Computed values

## rhombohedral Bi, -0.8% (11$\bar{2}$0) biaxial strain
HSE12 results
volume: 35.7 Å³/atom
experiment: unstrained Bi (R-3m): volume 35.38 Å³/atom (diffraction)

## tetragonal Zn$_6$CdSnSe$_8$ in P$\bar{4}$2m, #111
PET-OMat-S (machine-learned potential) results
volume: 26.1 Å³/atom

## Ag2AlAsS4 in P1, +0.8% biaxial strain in the (001) plane
PET-MAD-S 1.6 (machine-learned potential) results
volume: 22.2 Å³/atom

## SrGaTaS5 in C2/c
SevenNet-l3i5 (machine-learned potential) results
volume: 23.9 Å³/atom

## rutile GeO2 in P42/mnm
LDA results
volume: 9.4 Å³/atom
experiment: volume 9.26 Å³/atom (diffraction)

## monoclinic Hg$_2$Zn$_4$Se$_4$TeS in Cm, #8
PET-MAD-S 1.6 (machine-learned potential) results
volume: 25.3 Å³/atom

## delta-Ni$_2$Al$_3$ in P$\bar{3}$m1, #164, uniaxially strained by -3% along [11$\bar{2}$0]
PBEsol results
volume: 13.3 Å³/atom

## cubic PdMoTi$_2$ in Fm$\bar{3}$m, #225
PBEsol results
volume: 15.0 Å³/atom

## cubic TaKO$_3$ in Pm$\bar{3}$m, #221, starting from the Pm-3m structure
r2SCAN results
volume: 12.8 Å³/atom
experiment: volume 12.69 Å³/atom (298 K, diffraction)

## trigonal In$_2$Ti$_4$CO in P$\bar{3}$m1, #164
PBEsol results
volume: 14.3 Å³/atom

## B4 MgSe
r2SCAN results
volume: 26.2 Å³/atom

## tetragonal MgLiRbSe$_2$ in I$\bar{4}$m2, #119
PBEsol results
volume: 25.5 Å³/atom

## Sn2AsPS6 in R3
rVV10 results
volume: 25.4 Å³/atom

## trigonal Be$_2$BaP$_2$ in P$\bar{3}$m1, #164
BEEF-vdW results
volume: 18.8 Å³/atom

## rhombohedral In$_7$PAs$_6$ in R3m, #160
HSE06 results
volume: 28.1 Å³/atom

## half-Heusler BiPtLu in F$\bar{4}$3m, #216
PBEsol results
volume: 23.8 Å³/atom

## hexagonal InCu$_5$ in P$\bar{6}$2m, #189
PBEsol results
volume: 12.8 Å³/atom

## rhombohedral AgSc$_3$Lu$_2$Se$_8$ in R3m, #160
r2SCAN results
volume: 26.3 Å³/atom

## monoclinic BiLaCs$_2$S$_4$ in P2/m, #10
vdW-DF-cx results
volume: 31.1 Å³/atom

## trigonal Ti$_2$C in P$\bar{3}$m1, #164
OFR2 results
volume: 13.1 Å³/atom

## orthorhombic Al$_4$GaN$_5$ in Immm, #71
PET-OMat-S (machine-learned potential) results
volume: 8.7 Å³/atom

## Li₆YLuAs₄ in C2/m
N12 results
volume: 16.4 Å³/atom

## spinel Ni$_2$GeO$_4$, under an applied pressure of 8 GPa
PBEsol results
volume: 9.5 Å³/atom

## MoPt2-type Pt$_2$V, -0.75% (010) biaxial strain
HSEsol results
volume: 13.8 Å³/atom
experiment: unstrained Pt2V (Immm): volume 14.39 Å³/atom (diffraction)